{"formula": "niobium monoxide", "sg": "Pm-3m", "case": "-1% strain applied along the [111] axis", "xc": "PET-MAD-S 1.6 (machine-learned potential)", "mean atomic volume [Å^3/atom]": 12.6, "observed": "unstrained NbO (Pm-3m): volume 12.44 Å³/atom (diffraction)"}
{"formula": "Ca6ZrO8", "sg": "Fm-3m", "xc": "r2SCAN meta-GGA", "crystallographic density Dx [g cm⁻³]": 3.514, "mean distance to the closest neighbouring atom [Å]": 2.258, "a-axis lattice constant [Å]": 9.542, "⟨dNN⟩ (Zr site, 6-fold coordination) [Å]": 2.113}
{"formula": "MgZn4Se2Te3", "sg": "R3m", "xc": "HSE06 hybrid DFT", "crystallographic density Dx [g cm⁻³]": 5.015, "mean distance to the closest neighbouring atom [Å]": 2.558, "a-axis lattice constant [Å]": 4.263, "cell length c [Å]": 52.16, "⟨dNN⟩ (Mg site, 4-fold coordination) [Å]": 2.642}
{"formula": "BaNiSn3", "sg": "I4mm", "case": "(001)-plane biaxial strain: +2%", "xc": "HSE06 hybrid DFT", "mean atomic volume [Å^3/atom]": 26.0}
{"formula": "Cu2HgTiSSe3", "sg": "Cm", "case": "+1.5% shear, axes [001] and [010]", "xc": "SevenNet-l3i5+D3(BJ) (machine-learned potential)", "lowest Γ-point phonon frequency excluding acoustic modes (imaginary reported as negative) [cm^-1]": 28.04}
{"formula": "Ru2Al", "sg": "P-3m1", "xc": "DFT (PBEsol)", "remark": "not the ground state", "electronic DOS in a window of about ±0.2 eV centered on the Fermi energy [states/eV per atom]": 0.613, "spin polarization near the Fermi level [%]": -3.78, "highest spin moment of any atom [μB]": 1.288}
{"formula": "MnReGa2Si2", "sg": "Imma", "xc": "DFT (PBEsol)", "mean atomic volume [Å^3/atom]": 12.9}
{"formula": "ordered AlP0.5As0.5", "sg": "P-4m2", "case": "under 2 GPa", "xc": "r2SCAN meta-GGA", "mean atomic volume [Å^3/atom]": 21.1}
{"formula": "CoPt8", "sg": "I4/mmm", "xc": "r2SCAN meta-GGA", "remark": "without LO-TO splitting", "highest optical phonon frequency at Γ [cm^-1]": 187}
{"formula": "VCoSi", "sg": "F-43m", "xc": "HSE06 hybrid DFT", "νH": 0.268, "vL (polycrystal) [km/s]": 7.968, "vt (polycrystal) [km/s]": 4.486, "elastic-constant Debye temperature TD [K]": 636.0}
{"formula": "copper thiophosphate", "sg": "P-43m", "xc": "BLYP", "enthalpy of formation [eV/atom]": -0.20}
{"formula": "tetragonal scheelite BiVO4", "sg": "I41/a", "xc": "SG4", "remark": "without LO-TO splitting", "highest optical phonon frequency at Γ [cm^-1]": 806, "observed": "BiVO4 (monoclinic scheelite (clinobisvanite), C2/c): highest zone-centre phonon 826 cm⁻¹ (powder, Raman spectroscopy)"}
{"formula": "zinc silicon arsenide", "sg": "R3m", "case": "(11-20)-plane biaxial strain: -2%", "xc": "DFT (PBEsol)", "remark": "without LO-TO splitting", "highest optical phonon frequency at Γ [cm^-1]": 432}
{"formula": "BaMnWO6", "sg": "P312", "xc": "DFT (PBEsol)", "elastic-constant Debye temperature TD [K]": 355.6}
{"formula": "Hf3RhCu2", "sg": "P4/mmm", "xc": "vdW-DF-cx", "electronic DOS in a window of about ±0.2 eV centered on the Fermi energy [states/eV per atom]": 1.080}
{"formula": "CsRbGeCl4", "sg": "I4mm", "case": "-1% strain applied along the [110] axis", "xc": "DFT (PBEsol)", "elastic strain energy [meV/atom]": 0.227, "uniaxial stress σ (positive in tension) [GPa]": -0.230}
{"formula": "Pt3In2S2", "sg": "R-3m", "xc": "r2SCAN+D3(BJ)", "mean atomic volume [Å^3/atom]": 18.9}
{"formula": "MnCoRhSn", "sg": "Pmmm", "xc": "OFR2", "electronic DOS in a window of about ±0.2 eV centered on the Fermi energy [states/eV per atom]": 0.384, "Fermi velocity averaged over the Fermi surface [10⁵ m/s]": 3.431, "spin polarization near the Fermi level [%]": 56.86, "highest spin moment of any atom [μB]": 3.589}
{"formula": "AuInS2", "sg": "Pmn2_1", "xc": "r2SCAN meta-GGA", "theoretical energy band gap [eV]": 0.00}
{"formula": "TlInCd2F4Cl2", "sg": "I4mm", "case": "at 1 GPa", "xc": "evGW0@PBEsol", "theoretical Eg (direct) [eV]": 4.477}
{"formula": "TiIr2Cu", "sg": "I4/mmm", "xc": "r2SCAN meta-GGA", "enthalpy of formation [eV/atom]": -0.51}
{"formula": "Zn4SSe2Te", "sg": "Cm", "xc": "GLLB-SC", "theoretical energy band gap [eV]": 1.75}
{"formula": "Mn2Pt3Cu", "sg": "P4/mmm", "xc": "r2SCAN meta-GGA", "total magnetic moment per atom [μB per atom]": 0.00}
{"formula": "YHfIr2", "sg": "P4/mmm", "xc": "DFT-LDA", "mean atomic volume [Å^3/atom]": 17.8}
{"formula": "FeSi-type RuGe", "case": "+1% strain applied along the [110] axis", "xc": "r2SCAN meta-GGA", "mean atomic volume [Å^3/atom]": 14.4}
{"formula": "Ba3Bi4O9", "sg": "R32", "xc": "AM05", "remark": "doubtful: it includes the strain energy of another functional's geometry", "enthalpy of formation [eV/atom]": -1.70}
{"formula": "Au3Ag4", "sg": "Immm", "xc": "HSEsol", "mean atomic volume [Å^3/atom]": 16.9}
{"formula": "Ga3P2As", "sg": "P3m1", "case": "(0001)-plane biaxial strain: +1.5%", "xc": "r2SCAN meta-GGA", "mean atomic volume [Å^3/atom]": 21.5}
{"formula": "BaMgN4", "sg": "C2", "xc": "HSE06 hybrid DFT", "theoretical energy band gap [eV]": 0.00}
{"formula": "Li3Tl", "sg": "Fm-3m", "case": "under 3 GPa", "xc": "HSE06 hybrid DFT", "electronic DOS in a window of about ±0.2 eV centered on the Fermi energy [states/eV per atom]": 0.315, "Fermi velocity averaged over the Fermi surface [10⁵ m/s]": 10.33}
{"formula": "Sr2CdCl6", "sg": "P-31m", "case": "under 1.5 GPa", "xc": "r2SCAN+D3(BJ)", "lowest Γ-point phonon frequency excluding acoustic modes (imaginary reported as negative) [cm^-1]": -48.38}
{"formula": "NbRu3RhAl3", "sg": "Amm2", "xc": "HSE06 hybrid DFT", "theoretical energy band gap [eV]": 0.00}